First-principles data

crystal & symmetry & case & theory & remark & result & measured \\
\hline
CuCNSe & R3m, no. 160 & - & RPA@r2SCAN & - & formation energy 0.25 eV per atom & - \\
Pd4CoNi & P4/nmm, no. 129 & - & EAM (force field) & - & volume 13.7 Å³ per atom & - \\
Ca2LuGeN & P4/mmm & - & WC & - & density of states within about 0.4 eV of the Fermi level 0.092 states/eV per atom & - \\
Ca4CdSnPb & R-3m, no. 166 & (2+2) SL & OFR2 & - & density of states within about 0.4 eV of the Fermi level 0.244 states/eV per atom & - \\
Pd3In & Pm-3m, no. 221 & - & r²SCAN & - & lattice constant a 3.999 Å; density 11.27 g/cm³; mean distance to the nearest neighbour 2.828 Å; mean distance from In to its 12 nearest neighbours 2.828 Å & - \\
Cr2Mn3In & P4/mmm, no. 123 & - & optB86b-vdW & - & formation energy 0.09 eV per atom & - \\
CuAgC4N6 & C2/m, no. 12 & (1+1) SL & HSE06+D3 & - & density 2.805 g/cm³; mean distance to the nearest neighbour 1.309 Å; lattice constant a 6.286 Å; lattice constant b 3.594 Å; lattice constant c 15.91 Å; β of the conventional cell 91.70 ° & - \\
HfZrNi2Si2Ge2 & Pm & 2 + 2 superlattice & MACE-MPA-0 (machine-learned potential) & - & formation energy -0.61 eV per atom & - \\
V10PtRh & Pmmm, no. 47 & (1+1) SL & PBEsol & - & calculated band gap 0.00 eV & - \\
B2 ruthenium aluminide & - & - & LDA & - & density of states within about 0.4 eV of the Fermi level 0.768 states/eV per atom & - \\
Mg2ZnCdSSe3 & Cm, no. 8 & (1+1) SL & revM11 & - & calculated band gap 7.21 eV & - \\
Sc3CuPt & P2/m, no. 10 & (1+1) SL & PET-MAD-S 1.6 (machine-learned potential) & - & formation energy -0.64 eV per atom & - \\
NbIr3 & Pm-3m, no. 221 & - & PBEsol & - & volume 14.6 Å³ per atom & volume 14.75 Å³/atom (diffraction) \\
K2ScInO4 & P-3m1, no. 164 & (1+1) SL & LDA & - & hole mass (harmonic mean over directions) 1.205 m_e & - \\
V4InGaC2 & P-6m2, no. 187 & (3+3) SL & PBEsol & - & volume 12.3 Å³ per atom & - \\
SrSbO2Cl & P2_1/m, no. 11 & - & r²SCAN & - & electron effective mass 0.94 electron masses & - \\
BaSrMg6Ag4 & Pmma, no. 51 & (2+2) SL & r²SCAN & - & density 4.487 g/cm³; mean distance to the nearest neighbour 2.989 Å; lattice constant a 10.55 Å; lattice constant b 4.601 Å; lattice constant c 12.23 Å; mean distance from Sr to its 18 nearest neighbours 3.689 Å & - \\
MoPt2-type WPt2 & - & - & PBEsol & - & formation energy -0.36 eV per atom & - \\
CrMoP2 & P-3m1 & 1 + 1 superlattice & PBEsol & - & calculated band gap 0.00 eV & - \\
BaSrCu6Si2 & P2_1/m, no. 11 & (2+2) SL & r²SCAN & - & formation energy -0.17 eV per atom & - \\
LuTaN2 & P6_3/mmc, no. 194 & - & r2SCAN+rVV10 & - & density of states within about 0.4 eV of the Fermi level 0.023 states/eV per atom & - \\
Li2Cd2Ag & P4/m, no. 83 & (1+1) SL & HSE06 & - & density of states within about 0.4 eV of the Fermi level 0.275 states/eV per atom & - \\
LiIn2AsS2 & I-4m2, no. 119 & - & N12 & - & median energy of the optical transitions 4.703 eV & - \\
Mg2SnSiN4 & Cm, no. 8 & (1+1) SL & r²SCAN & doubtful & hole mass (harmonic mean over directions) 1.635 m_e & - \\